DFT results

We ran r²SCAN on beryllium molybdate (space group No. 216) and found that its calculated bandgap energy is 4.40 eV. When zinc-blende beryllium selenide (+2.4% [110] uniaxial strain, lateral dimensions fixed) is calculated with B3LYP, the calculated bandgap energy is 4.04 eV. Experiment gives unstrained BeSe (F-43m) a band gap of 4.2 eV. We ran GGA-PBE on WC-type vanadium mononitride and found that its second-order elastic constant C13 is 127.0 GPa, its second-order elastic constant C33 is 888.4 GPa, its second-order elastic constant C44 is 268.2 GPa, its Voigt-Reuss-Hill Poisson ratio ν_VRH is 0.192, its v_L (polycrystal) is 10.40 km/s and its S-wave velocity of the polycrystalline material is 6.420 km/s. In the lab, VN (Fm-3m) shows a Poisson's ratio of 0.256 (film, VRH average of measured elastic constants). When α-boron (at p = 7.5 GPa) is calculated with GGA-PBEsol, the a-axis lattice constant is 4.819 Å, the lattice parameter c is 12.37 Å, the mass density is 2.598 g/cc, the mean nearest-neighbour distance is 1.706 Å, the smallest first-neighbour distance of boron is 1.648 Å and the longest B–X distance (X = first-shell neighbor) is 1.952 Å. In the lab, B (rhombohedral, R-3m) at ambient pressure shows a density of 2.3 g/cm³ (293 K). In the lab, B (α-rhombohedral, R-3m) at ambient pressure shows a = 4.91, c = 12.57 Å. When AlB2-type titanium diboride (space group No. 191) is calculated with GGA-PBE, the volume per atom is 8.6 Å3/atom. Experimentally, it has a volume of 8.55 Å³/atom (diffraction). When MgZn₂SSe₂ (space group No. 119) is calculated with PET-OMat-S (machine-learned potential), the bulk modulus is 55 GPa. We ran GGA-PBEsol on ZrRuSi (space group F-43m) and found that its density of states N(E) averaged over approximately E_F ± 0.2 eV is 1.464 states/eV per atom, its ⟨v_F⟩ is 2.774 10⁵ m/s, its Drude plasma energy ħω_p averaged over directions is 4.658 eV and its orientationally averaged ρλ figure of merit is 7.550 10⁻¹⁶ Ω m². We ran r²SCAN on L12 zirconium trialuminide and found that its Drude plasma energy ħω_p averaged over directions is 6.803 eV, its orientationally averaged ρλ figure of merit is 9.737 10⁻¹⁶ Ω m², its Voigt-Reuss-Hill Poisson ratio ν_VRH is 0.227, its v_L (polycrystal) is 7.082 km/s, its S-wave velocity of the polycrystalline material is 4.209 km/s and its Debye temperature from elastic constants is 539.1 K. As measured, ZrAl3 (I4/mmm) has a Poisson's ratio of 0.19 (single crystal) and a Debye temperature of 577 K (single crystal, 295 K, from elastic constants, ultrasonic velocities). When CsRbO6Br2 (space group R3m) is calculated with MACE-MPA-0 (machine-learned potential) (remark: doubtful: it relaxed to a cell whose proportions differ from the given one's by over 8%), the second-order elastic constant C44 is 9.09 GPa, the frequency of the highest optical mode at Γ in the computed cell is 765.0 cm⁻¹, the mixing enthalpy with respect to R3m RbO₃Br and R3m CsO₃Br is 2.516 meV/atom, the Voigt-Reuss-Hill Poisson ratio ν_VRH is 0.269, the v_L (polycrystal) is 2.610 km/s and the S-wave velocity of the polycrystalline material is 1.468 km/s. We ran r²SCAN+D3(BJ) on zinc-blende aluminium phosphide (space group No. 216) (at p = 1.5 GPa) and found that its volume per atom is 20.0 Å3/atom. When potassium fluoride (space group No. 225) (-1.5% biaxial strain parallel to (001)) is calculated with GGA-PBEsol (remark: without LO-TO splitting), the highest-frequency Γ mode without LO–TO splitting is 207 cm⁻¹. Measurements on unstrained KF (Fm-3m) find a highest zone-centre phonon of 185.8 cm⁻¹. We ran GGA-PBEsol on NiBiSe (space group P213) (on the lattice of PtBiSe) and found that its density of states N(E) averaged over approximately E_F ± 0.4 eV is 0.573 states/eV per atom.